First-principles data

| Formula | Space group | System | Theory | Remark | Result | expt. |
|---|---|---|---|---|---|---|
| ordered In0.5Al0.5Sb | Amm2, no. 38 | - | PBE | - | density of electronic states g(E) within roughly 0.2 eV on either side of the Fermi level 0.458 states/eV per atom; average Fermi velocity 7.199 10⁵ m/s | - |
| cubic vacancy-ordered double perovskite rubidium hexaiodostannate | - | - | r²SCAN0 | - | computed energy band gap 1.68 eV | - |
| AgCdVO4 | Pnma | -3.6% uniaxial strain along [001] | PBE+U | - | computed E_g (direct) 1.987 eV | - |
| BaZrO3 (barium zirconate) | P4mm, no. 99 | fixed PbZrO3 cell | r2SCAN | - | computed E_g (direct) 3.908 eV | unstrained BaZrO3 (cubic perovskite, Pm-3m): smallest direct gap = 4.86 eV (UV-visible transmittance) |
| Pb2ZrTiO6 (PZT 50/50) | Pmm2, no. 25 | - | PBE | - | a 4.034 Å; cell length b 7.987 Å; mass density 7.520 g/cc; nearest-neighbor distance averaged over all atoms 2.044 Å | - |
| ordered Hf0.5Zr0.5 | P-6m2, no. 187 | +3% equibiaxial strain in (0001) | r2SCAN | - | average volume per atom 23.8 Å³ per atom | - |
| BaPbTi2O6 | Amm2, no. 38 | - | PBEsol | - | formation energy -2.82 eV/atom | - |
| MgZn4SeTe4 | Imm2 | - | PBE | - | longest Mg–neighbour distance in the first coordination sphere 2.786 Å | - |
| LaLuAl2O6 | I-42m | - | MACE-MPA-0 (machine-learned potential) | without LO-TO splitting | highest phonon wavenumber at q = 0 (without LO–TO splitting) 748 1/cm | - |
| BiSb3Se3Te3 | R3m, no. 160 | +0.8% equibiaxial strain in (001) | PBE+D3(BJ) | - | average volume per atom 29.4 Å³ per atom | - |
| PbO (lead(II) oxide) | Cmce, no. 64 | - | vdW-DF-cx | doubtful: this method may have relaxed the cell to another structure than the given one | average volume per atom 18.7 Å³ per atom | PbO (P4/nmm): volume = 19.88 Å³/atom (300 K, diffraction) |
| Cs4ZnPAs | R3m, no. 160 | - | r2SCAN | - | computed E_g (direct) 1.379 eV | - |
| Pb4SnSe5 | I4/mmm | - | GFN1-xTB (tight binding) | - | C44 15.91 GPa | - |
| NbCu2 | P6422, no. 181 | external pressure of 3 GPa | PBE | - | density of electronic states g(E) within roughly 0.2 eV on either side of the Fermi level 0.660 states/eV per atom | - |
| Si4C3Ge | P3m1 | - | PBE | - | density of electronic states g(E) within roughly 0.2 eV on either side of the Fermi level 0.217 states/eV per atom | - |
| MgVAsO6 | Cm | at 4.5 GPa | GLLB-SC | doubtful | reciprocal of the direction-averaged inverse hole effective mass 2.585 m_e | - |
| TaWN2 | Pmm2, no. 25 | - | PBE | - | longest W–neighbour distance in the first coordination sphere 2.218 Å | - |
| L12 Ag3In | - | - | SCAN | - | average Fermi velocity 12.89 10⁵ m/s | - |
| 3R-gallium selenide | - | +0.8% equibiaxial strain in (0001) | PBE+D3(BJ) | - | relative change in the (0001) interplanar spacing -0.539 % | - |
| Ti6AlSiC4 | P-6m2, no. 187 | - | PW91 | doubtful: it includes the strain energy of another functional's geometry | formation energy -0.88 eV/atom | - |
| TaNb3P4 | Pmm2 | +1.2% biaxial strain in the (010) plane | r2SCAN | - | average volume per atom 16.1 Å³ per atom | - |
| MoReS2Te2 | Pm, no. 6 | external pressure of 8 GPa | PBE+D3(BJ) | - | computed energy band gap 0.00 eV | - |
| Zr3Ge3N8 | R3, no. 146 | - | TASK | - | computed E_g (direct) 2.232 eV | - |
| TaVO5 | I4mm, no. 107 | - | TPSS | doubtful: it includes the strain energy of another functional's geometry | formation energy -2.35 eV/atom | - |